Compound	Space group	Case	Functional	Remark	Bulk elastic modulus [GPa]	lab value
tetragonal Al₂In₂PSb₃	#115	-	PET-OMat-S (machine-learned potential)	-	48	-
trigonal Sn₂TiO₆	#162	-	PBEsol	-	201	-
rhombohedral TlKC₂O₆	#148	-	MACE-MPA-0+D3(BJ) (machine-learned potential)	-	47	-
tetragonal Pd₃Fe	#139	-	MACE-MPA-0 (machine-learned potential)	-	170	Pd3Fe (atomically ordered cubic (Cu3Au type), Pm-3m): bulk modulus = 183 GPa (high-pressure powder neutron diffraction)
Ba2GaSe	Cmcm	-	PET-MAD-S 1.6 (machine-learned potential)	-	31	-
CsCuF6	R-3	-	HSE06	-	10	-
cubic InAu₆Sr₂	#225	-	PET-MAD-S 1.6 (machine-learned potential)	-	70	-
tetragonal Be₄RbAs₃	#123	-	LDA	-	53	-
trigonal Ti₂ScSrBa₂O₉	#164	-	MACE-MPA-0 (machine-learned potential)	-	144	-
rhombohedral ZnMg₄S₅	#166	-	PET-MAD-S 1.6 (machine-learned potential)	-	84	-
tetragonal CoPd₂Zr	#123	-	MACE-MPA-0 (machine-learned potential)	-	177	-
tetragonal Au₂CoMg₃	#123	-	PBEsol	-	98	-
MnCo3Pd	Imm2	-	MACE-MPA-0 (machine-learned potential)	-	125	-
B2 TiNi	-	-	PBEsol	-	179	bulk modulus = 140 GPa (B2)
orthorhombic In₃P₂As	#71	-	SevenNet-l3i5 (machine-learned potential)	-	69	-
rhombohedral GaZnNi₂Y₄	#166	-	PET-OMat-S (machine-learned potential)	-	71	-
tetragonal Be₃Hg₂S₄Se	#119	-	PBEsol	-	77	-
cubic Pd₁₂Cr	#204	-	PBEsol	not the ground state	185	-
monoclinic CuZn₂Y₂	#12	-	r²SCAN	-	72	-
L12 FeNi₃	#221	-	r²SCAN	-	212	-
monoclinic GaAlNa₂Te₄	#7	-	PET-OMat-S (machine-learned potential)	-	21	-
orthorhombic CdPbSe₂	#59	in the unit cell of PbZnSe₂	r2SCAN+rVV10	-	45	-
Hf4Fe2IrRh	P4/mmm	-	PET-OMat-S (machine-learned potential)	-	172	-
SnP2	Pa-3	-	r²SCAN	-	77	-